Computed values

## Al$_2$MgO$_4$ (space group Cmm2)
HSE06 results
calculated direct gap E$_g$^dir: 6.77 eV
density ρ: 3.58 g/cm^3
energy relative to competing phases: 23 meV per atom
lab value: Al2MgO4 (spinel, Fd-3m): density = 3.6 g/cm³ (298 K)

## ordered OsGe$_{0.25}$Si$_{0.75}$ (space group R-3m)
r2SCAN results
calculated band-gap energy: 0.0 eV

## HgInAlS4 (space group I-4)
HSE06+D3 results
calculated direct gap E$_g$^dir: 2.81 eV
calculated fundamental gap including spin–orbit effects: 2.79 eV
density ρ: 4.89 g/cm^3
energy relative to competing phases: 50 meV per atom

## Zn2GaO2(BO3) (space group Pbam)
r2SCAN results
density ρ: 5.64 g/cm^3
energy relative to competing phases: 35 meV per atom
cohesive energy E$_c$: 4.94 eV per atom

## O3-NiO$_2$, neutral oxygen vacancy, O-rich
r2SCAN+U results
defect formation enthalpy ΔH$_f$: 1.8 eV

## Pt$_3$NiSi (space group Pmma)
r2SCAN results
V/N: 15 Å³/atom

## Al$_2$MgCaTe$_2$S$_3$ (space group P3m1)
r2SCAN+rVV10 results
magnetic moment: 0.0 Bohr magnetons per atom

## Ac$_2$LaBa$_2$AsS$_4$ (space group I4/mmm)
r2SCAN results
V/N: 30 Å³/atom

## AlGdO$_3$ (space group R-3c), hydrogen interstitial
r2SCAN results
binding energy for single-H insertion: -3.47 eV
ΔV on adding one H atom: 4.9 Å^3
change in total magnetic moment of the cell on adding one H atom: 1 μB

## WMgN$_2$ (space group R3m), (01-15) slab
r2SCAN+rVV10 results
remark: may be polar
surface energy per unit area: 3.1 J/m2

## In$_2$Ag$_2$GeSe$_6$ (space group Cc)
r2SCAN+rVV10 results
V/N: 26 Å³/atom
lab value: volume = 25.76 Å³/atom (diffraction)

## Ca$_2$Si$_5$N$_8$ (space group Cc)
PBEsol ΔSCF results
Stokes shift of the Ce³⁺ emission: 0.32 eV

## Li2MgHfO4 (space group I-4m2), neutral O vacancy, O-rich
r2SCAN results
defect formation enthalpy ΔH$_f$: 7.3 eV

## CdTeI$_6$ (space group R-3)
HSE06 results
calculated direct gap E$_g$^dir: 2.01 eV
calculated fundamental gap including spin–orbit effects: 1.60 eV

## NaAg3Ge2O6 (space group P6322)
r2SCAN results
formation energy per atom: -1.3 eV per atom

## CoFe$_4$As$_4$ (space group I4/m)
r2SCAN results
magnetic moment: 1.3 Bohr magnetons per atom

## Ag2Hg4Cd2In2TeS9 (space group C2)
r2SCAN+rVV10 results
bulk modulus: 54 GPa

## Al$_2$Ca$_4$Sb$_2$Se$_3$ (space group P-3m1)
HSE06 results
calculated band-gap energy: 0.8 eV

## Aurivillius-phase Ta$_2$Bi$_2$SrO$_9$ (space group Cmc2$_1$), (100) slab
r2SCAN results
surface energy per unit area: 0.9 J/m2

## BaLaY4O8 (space group Pmc21)
r2SCAN results
formation energy per atom: -3.6 eV per atom

## Al$_{12}$Ba$_8$O$_{25}$ (space group P-43m)
HSE06 results
V/N: 18 Å³/atom

## Mg$_3$B$_2$N$_4$ (space group Ccce), (001) slab
r2SCAN results
remark: perhaps lowered by a distortion
surface energy per unit area: 0.9 J/m2

## Mo3Te3S (space group R-3)
rev-vdW-DF2 results
density ρ: 6.97 g/cm^3
energy relative to competing phases: 40 meV per atom
DOS at E$_F$: 0.78 per eV per atom

## fluorite-type PrH$_2$, no spin
r2SCAN results
density ρ: 5.53 g/cm^3
DOS at E$_F$: 0.259 per eV per atom
lab value: PrH2 (Fm-3m): density = 5.65 g/cm³

## Bi$_2$GeTe$_5$ (space group P-1)
r2SCAN+rVV10 results
density ρ: 6.62 g/cm^3
energy relative to competing phases: 121 meV per atom
cohesive energy E$_c$: 2.79 eV per atom

## Ga$_2$BeGeAs$_4$ (space group I-42m)
HSE06 results
formation energy per atom: -0.3 eV per atom

## Sr$_9$Tl$_{10}$O$_{14}$ (space group C2/m)
r2SCAN results
shear elastic modulus: 18 GPa
elastic modulus (E): 46 GPa

## RhOsSbTeS2 (space group P21)
r2SCAN+rVV10 results
density ρ: 9.11 g/cm^3
energy relative to competing phases: 87 meV per atom
cohesive energy E$_c$: 4.77 eV per atom

## Hg$_2$CuBS$_4$ (space group I-4), (110) slab
r2SCAN results
surface energy per unit area: 0.3 J/m2

## TaCoNi2 (space group Pmmn), (012) surface
r2SCAN results
work function Φ: 4.8 eV

## FeLaSi (space group P4/nmm)
r2SCAN results
bulk modulus: 63 GPa

## Sn$_{11}$RhInMg$_5$O$_{30}$ (space group Cm), (20-3) slab
r2SCAN results
remark: may be polar
surface energy per unit area: 1.3 J/m2